Simulation summary

Within r2SCAN meta-GGA, Y2NBr3 (No. 72) (under 1.5 GPa) is found to have a unit cell dimension a of 6.924 angstrom, a length of lattice vector b of 13.31 angstrom, a c lattice constant of 6.197 angstrom, a ρ_calc of 5.020 g/cm3, an average nearest-neighbor distance ⟨d_NN⟩ of 2.571 angstrom and a minimum distance from Y to its nearest neighbors of 2.247 angstrom.

NaCl-type LaP (biaxially strained by -2.4% in the (001) plane) was studied in DFT (PBE), where its theoretical band gap equals 0.00 eV.

Within rev-vdW-DF2, W2Se3S (No. 8) (biaxially strained by +0.8% in the (001) plane) is found to have a cell volume per atom of 20.3 Å³/atom.

Within HSE06 hybrid DFT, Pr2O3 (P-3m1) (+0.5% uniaxial strain along [0001]) is found to have a net magnetic moment μ of 0.80 μ_B/atom.

YAl7N8 (No. 156) was studied in DFT (PBEsol), where its ρ_calc equals 3.598 g/cm3, its average nearest-neighbor distance ⟨d_NN⟩ equals 1.916 angstrom, its unit cell dimension a equals 3.176 angstrom, its c lattice constant equals 20.59 angstrom and its average distance from the Y site to its 4 nearest neighbors equals 2.158 angstrom.

Within revPBE, Au6InSn (No. 123) is found to have a formation energy from the elements of -0.06 eV atom⁻¹.

MnP-type NiSi (Pnma) (+3% biaxial strain in the (001) plane) was studied in PET-OMat-S (machine-learned potential), where its minimum optical phonon frequency ω_min at the Γ point (imaginary modes negative) equals 144.8 cm⁻¹.

Within HSE06@PBE, GaAl5As6 (Cm) (+2% uniaxial strain along [100]) is found to have a theoretical lowest direct bandgap of 1.699 eV.

Within PET-OMAD-S (machine-learned potential), Mg2CdZnS4 (No. 99) (under 1.5 GPa) is found to have a cell volume per atom of 17.4 Å³/atom.

Experimentally, unstrained MnO2 (rutile, P42/mnm) has a density of 5.026 g/cm³. Within DFT (PBE), MnO2 (P42nm) (-3% biaxial strain in the (001) plane) is found to have a unit cell dimension a of 4.305 angstrom, a c lattice constant of 2.940 angstrom, a ρ_calc of 5.298 g/cm3, an average nearest-neighbor distance ⟨d_NN⟩ of 1.864 angstrom, a minimum distance from Mn to its nearest neighbors of 1.864 angstrom and a longest center-to-vertex distance in the Mn coordination polyhedron of 1.902 angstrom.

Within WC, LiSc2Ga2 (No. 127) (biaxially strained by +1.2% in the (100) plane) is found to have a N(E) within ~0.2 eV of E_F of 0.757 states/eV per atom.

FeNi2O4 (Fd-3m) (-0.75% biaxial strain in the (001) plane) was studied in DFT (PBE) (remark: doubtful), where its N(E) within ~0.4 eV of E_F equals 0.754 states/eV per atom.

Within SevenNet-l3i5 (machine-learned potential), Ba2InNbO6 (No. 123) (biaxially strained by +3% in the (001) plane) (remark: without LO-TO splitting) is found to have a highest-frequency Γ mode without LO–TO splitting of 752 cm⁻¹.

Within DFT (PBE), rhombohedral AgBiSe2 (No. 166) (+2.4% biaxial strain in (11-20), no Poisson relaxation) is found to have an average nearest-neighbor distance ⟨d_NN⟩ of 2.948 angstrom, a minimum distance from Bi to its nearest neighbors of 3.013 angstrom and a longest center-to-vertex distance in the Bi coordination polyhedron of 3.022 angstrom.

Fe2SSe (No. 99) was studied in PBE+D2 (remark: doubtful), where its N(E) within ~0.2 eV of E_F equals 0.632 states/eV per atom and its mean Fermi velocity ⟨v_F⟩ equals 2.758 10⁵ m/s.

Experimentally, Ti (P63/mmc) has a volume of 17.66 Å³/atom (diffraction). α-Ti (No. 194) was studied in GFN1-xTB (tight binding), where its cell volume per atom equals 18.2 Å³/atom.

Within DFT (PBEsol), SnGeSiN4 (No. 6) (uniaxial strain ε = +1% along [100]) is found to have a unit cell dimension a of 8.027 angstrom, a length of lattice vector b of 3.122 angstrom, a c lattice constant of 8.084 angstrom, a ρ_calc of 5.110 g/cm3, an average nearest-neighbor distance ⟨d_NN⟩ of 1.830 angstrom and a minimum distance from Ge to its nearest neighbors of 1.811 angstrom.

Within SevenNet-l3i5 (machine-learned potential), Ba2PbSnO6 (P4/mmm) (-0.5% biaxial strain in the (001) plane) is found to have a cell volume per atom of 15.5 Å³/atom.

In experiments on BaN2 (C2/c), the volume is 18.37 Å³/atom (295 K, diffraction). BaN2 (No. 139) was studied in DFT (PBE), where its cell volume per atom equals 18.8 Å³/atom.

Within DFT (PBE), LiAlSn2P4 (No. 82) (under 6 GPa) is found to have a cell volume per atom of 21.5 Å³/atom.

Experiment gives unstrained TiO2 (anatase, I41/amd) a highest zone-centre phonon of 639 cm⁻¹ (powder, Raman). anatase (TiO2) (biaxially strained by +1% in the (001) plane) was studied in PET-OMat-S (machine-learned potential) (remark: without LO-TO splitting), where its highest-frequency Γ mode without LO–TO splitting equals 584 cm⁻¹.

Within rev-vdW-DF2, VHfTaC3 (No. 164) is found to have a N(E) within ~0.4 eV of E_F of 0.339 states/eV per atom.

Within DFT-LDA, Ru2NiAl3 (No. 47) (uniaxial strain ε = +1.5% along [100]) is found to have a N(E) within ~0.4 eV of E_F of 0.372 states/eV per atom.

Within DFT (PBE), CoPtNi2Si4 (No. 11) (biaxially strained by +1.6% in the (001) plane) is found to have a unit cell dimension a of 5.325 angstrom, a length of lattice vector b of 3.435 angstrom, a c lattice constant of 11.49 angstrom, a ρ_calc of 7.641 g/cm3, an average nearest-neighbor distance ⟨d_NN⟩ of 2.324 angstrom and a minimum distance from Co to its nearest neighbors of 2.309 angstrom.